| formula | space group | system | measured | functional | remark | result |
|---|---|---|---|---|---|---|
| NiPt2Si3 | Pnma, No. 62 | - | - | DFT-r2SCAN | - | total magnetic moment per atom 0.00 μB/atom |
| Hf2C | P-3m1, No. 164 | (0001) surface | - | DFT-r2SCAN | - | surface energy γ 1.85 J/m2 |
| Zn2Ga2S5 | C2, No. 5 | - | - | DFT-r2SCAN | - | volume per atom 20.8 Å³/atom |
| CoRh3 | P63/mmc | (20-21) surface | - | DFT-r2SCAN | - | surface energy γ 2.34 J/m2 |
| Zn2GaO2(BO3) | Pbam, No. 55 | - | - | DFT-HSE06 | - | calculated band gap 4.45 eV |
| Ba2NdBiO6 | P2_1/c, No. 14 | - | - | DFT-r2SCAN | 4f levels left out | calculated band gap 2.59 eV |
| SrBi2O4 | C2/c | - | - | PET-MAD corrected by r2SCAN+U, by classical dynamics | from a line fitted to a curved Arrhenius plot | activation energy for O diffusion with 2% O vacancies from MD with a DFT-corrected potential 0.90 eV |
| Mg3Ti4ReN8 | R-3m, No. 166 | - | - | DFT-r2SCAN | - | compression modulus 244 GPa |
| KNa5Si4B12 | P3m1, No. 156 | - | - | r2SCAN+rVV10 | - | volume per atom 14.1 Å³/atom |
| KV2O5 | C2/m, No. 12 | - | - | DFT-r2SCAN | - | mass density 3.03 g/cm3; cohesive energy (E_coh) 5.64 eV/atom |
| Y2AlVO6 | P21/c | - | - | DFT-r2SCAN | - | volume per atom 10.7 Å³/atom |
| Cd3Te2Se | Cc, No. 9 | - | - | DFT-HSE06 | - | calculated band gap 1.46 eV |
| Sr5NiCu4 | Cmcm, No. 63 | - | - | DFT-r2SCAN | - | compression modulus 28 GPa |
| MgAl2C2 | P4_2/nmc, No. 137 | - | - | HSEsol | - | formation energy per atom -0.07 eV/atom |
| CrRuB8 | P2_12_12, No. 18 | - | - | DFT-r2SCAN | - | modulus of rigidity (G) 225 GPa; Young's modulus of elasticity 527 GPa |
| V2MoO7 | Pa-3, No. 205 | - | - | r2SCAN+U | - | compression modulus 76 GPa |
| CaZnSiO4 | Pnma | - | - | DFT-r2SCAN | - | modulus of rigidity (G) 48 GPa; Young's modulus of elasticity 127 GPa |
| WRh7 | Fm-3m, No. 225 | - | - | DFT-r2SCAN | - | total magnetic moment per atom 0.00 μB/atom |
| InCl | P4/nmm, No. 129 | - | InCl (P213): volume 29.56 Å³/atom (diffraction) | r2SCAN+rVV10 | - | volume per atom 28.4 Å³/atom |
| K2BiNbO6 | P23, No. 195 | - | - | DFT-r2SCAN | - | total magnetic moment per atom 0.00 μB/atom |
| MnGa15As15Se | R3m, No. 160 | (41-50) surface | - | DFT-r2SCAN | may be polar | surface energy γ 0.89 J/m2 |
| BiZnO2Cl | P4mm, No. 99 | - | - | DFT-r2SCAN | - | calculated smallest direct band-gap energy Eg,dir 3.37 eV |
| Sr4CuFeO8 | Cmmm, No. 65 | - | - | DFT-r2SCAN | - | mass density 5.48 g/cm3; cohesive energy (E_coh) 5.04 eV/atom; DOS at the Fermi level 0.084 per eV per atom |
| Ba3PbBi4O12 | P1, No. 1 | - | - | DFT-r2SCAN | - | mass density 8.16 g/cm3; decomposition energy ΔEd (compound minus competing phases) 36 meV/atom; cohesive energy (E_coh) 4.37 eV/atom |